First-principles data

SevenNet-l3i5+D3(BJ) (machine-learned potential) predicts that BaPb$_{2}$Ta$_{2}$O$_{8}$ (barium lead tantalum oxide) (space group No. 160) has a formation energy from the elements of -2.3 eV/atom.

DFT (PBEsol) predicts that YCo3 (space group R-3m) has an a-axis lattice constant of 4.902 Å, a lattice constant c of 24.04 Å, a theoretical density of 7.939 g/cm3, a mean nearest-neighbour distance of 2.512 Å, a shortest Co–X distance (X in the first shell) of 2.395 Å and a first-shell Co bond distance (max.) of 2.498 Å. Measurements on it find a = 5.02, c = 24.4 Å (diffraction).

DFT (PBEsol) predicts that Ba$_{2}$Au$_{2}$HfS$_{5}$ (barium gold hafnium sulfide) (space group No. 12) (remark: without LO-TO splitting) has a highest phonon wavenumber at q = 0 (without LO–TO splitting) of 323 cm-1.

DFT (PBEsol) predicts that Ag$_{4}$Cd$_{2}$SnGeS$_{8}$ (space group No. 6) (at a pressure of 4.5 GPa) has a m$_{e}$* of 0.11 m₀.

r2SCAN meta-GGA predicts that TiSe (titanium selenide) (space group No. 194) has a volume per atom of 17 A^3/atom. Experimentally, TiSe (P63/mmc) has a volume of 17.06 Å³/atom (diffraction).

HSE12s gives HfNbZn$_{6}$ intermetallic (space group No. 123) a computed band-gap energy of 0.0 eV.

HSE06 hybrid DFT gives La$_{2}$Ir$_{3}$Pd$_{4}$ intermetallic (space group No. 69) an electronic density of states near the Fermi level (within about 0.2 eV) of 0.353 states/eV per atom.

r2SCAN meta-GGA gives Zn$_{2}$Ge$_{2}$PAs$_{3}$ (space group No. 1) (ordered P1 structure) a theoretical density of 5.028 g/cm3, a mean nearest-neighbour distance of 2.379 Å, an a-axis lattice constant of 6.838 Å, a lattice parameter b of 6.861 Å and a lattice constant c of 7.940 Å.

DFT-LDA predicts that In$_{3}$Sn$_{5}$ intermetallic (space group No. 47) has an electronic density of states near the Fermi level (within about 0.2 eV) of 0.459 states/eV per atom.

r2SCAN meta-GGA predicts that CaIrO3-type MgGeO$_{3}$ ((001) in-plane biaxial strain of +1%, no out-of-plane cell relaxation) has a strain-induced change in total energy of 2.303 meV per atom and an average in-plane stress (tensile positive) of 4.596 GPa.

HSEsol predicts that NiWO4 (space group P2/c) (spins up-up-down-down) has a largest single-site spin moment (m$_{max}$) of 1.688 μ_B and an energy relative to the FM-initialized state of -2.734 meV per Ni atom. In experiments on NiWO4 (P2/c), the ordered moment is 2.25 μB (single crystal, for Ni, single-crystal neutron diffraction).

rVV10 predicts that C$_{10}$H$_{6}$B$_{2}$F$_{4}$N$_{4}$ (space group No. 12) (at a pressure of 6 GPa) has a volume per atom of 9 A^3/atom. When C10H6B2F4N4 (C2/m) at ambient pressure is measured, the volume is 10.73 Å³/atom (150 K, diffraction).

optB88-vdW predicts that Nb2WMoSe8 (space group Pmm2) (+2.25% uniaxial strain along [100]) has a volume per atom of 23 A^3/atom.

DFT (PBEsol) predicts that HgF$_{2}$ (mercury fluoride) (space group No. 136) has a theoretical density of 7.889 g/cm3, an a-axis lattice constant of 5.226 Å, a lattice constant c of 3.678 Å and a Hg-site bond length averaged over the 6 nearest neighbours of 2.307 Å.

HSE06 hybrid DFT gives KVSe$_{2}$O$_{8}$ (space group No. 12) a largest single-site spin moment (m$_{max}$) of 1.850 μ_B.

PBEsol+SOC gives MnRhPdGa intermetallic (space group No. 216) an electronic density of states near the Fermi level (within about 0.2 eV) of 0.570 states/eV per atom, a largest single-site spin moment (m$_{max}$) of 3.714 μ_B and a highest atom-resolved orbital moment m$_{L}$ in absolute value of 0.017 μ_B.

r2SCAN meta-GGA predicts that TiRhCoTl intermetallic (space group No. 119) has a magnetic moment of 0.0 μB/atom.

r2SCAN+D3(BJ) predicts that TiTe$_{3}$ (titanium telluride) (space group No. 11) (uniaxial [100] strain of +3%, laterally clamped) has a mean nearest-neighbour distance of 2.809 Å, a shortest Te–X distance (X in the first shell) of 2.799 Å and a first-shell Te bond distance (max.) of 3.486 Å.

DFT (PBEsol) gives Cd$_{3}$HgSTe$_{3}$ (space group No. 160) a volume per atom of 25 A^3/atom.

r2SCAN meta-GGA predicts that LiVTe$_{2}$ (lithium vanadium telluride) (space group No. 194) has a softest optical mode frequency at q = 0 (negative if unstable) of 36.15 cm-1.

rev-vdW-DF2 predicts that 6R-TaS2 (space group R3m) (-2.4% uniaxial strain along [1-100], other dimensions held) has an electronic density of states near the Fermi level (within about 0.2 eV) of 0.556 states/eV per atom, a strain-induced change in total energy of 7.220 meV per atom and a σ (uniaxial, tension positive) of -4.961 GPa.

DFT (PBEsol) gives Ce3FeSn (space group Pm-3m) a volume per atom of 25 A^3/atom.

DFT-LDA predicts that ZrScP$_{4}$ (zirconium scandium phosphide) (space group No. 191) has an electronic density of states near the Fermi level (within about 0.2 eV) of 0.537 states/eV per atom.

SOGGA11-X predicts that C$_{4}$OS$_{5}$ (space group No. 7) (at a pressure of 2 GPa) has a computed band-gap energy of 3.8 eV.

DFT (PBEsol) gives FeNi5 (space group Cmmm) (+4.5% uniaxial strain along [001], other dimensions held) an electronic density of states near the Fermi level (within about 0.2 eV) of 0.996 states/eV per atom, a spin polarization around the Fermi energy of -67.10 %, a largest single-site spin moment (m$_{max}$) of 2.829 μ_B, a strain-induced change in total energy of 18.71 meV per atom and a σ (uniaxial, tension positive) of 12.49 GPa.

PBEsol+DMFT gives CrNi$_{5}$Cu$_{2}$ intermetallic (space group No. 139) a maximum PM-phase persistent d-shell moment of 2.299 μ_B and a highest instantaneous on-site magnetic moment of the d electrons of 2.958 μ_B.

PET-OMat-S (machine-learned potential) gives Co2CuIn4 (space group C2/m) (remark: doubtful: it relaxed to a cell whose proportions differ from the given one's by over 8%) a formation energy from the elements of 0.2 eV/atom.

r2SCAN meta-GGA predicts that ordered In$_{0.5}$Ga$_{0.5}$F$_{3}$ (space group No. 148) has a m$_{e}$* of 0.51 m₀.

HSE06 hybrid DFT gives Hf$_{2}$V$_{3}$Rh intermetallic (space group No. 166) a volume per atom of 16 A^3/atom.

DFT (PBEsol) gives Fr$_{2}$NaLiSe$_{2}$ (francium sodium lithium selenide) (space group No. 115) (+1.5% axial strain in the [100] direction) a volume per atom of 32 A^3/atom.

r2SCAN meta-GGA predicts that PdSn$_{3}$Bi$_{3}$ intermetallic (space group No. 107) has a theoretical density of 9.637 g/cm3, a mean nearest-neighbour distance of 3.163 Å, an a-axis lattice constant of 3.348 Å, a lattice constant c of 33.49 Å and a mean radius of the first coordination shell around the tin site of 3.328 Å.

r2SCAN+D3(BJ) predicts that N (space group No. 71) (at a pressure of 3 GPa) has a volume per atom of 15 A^3/atom.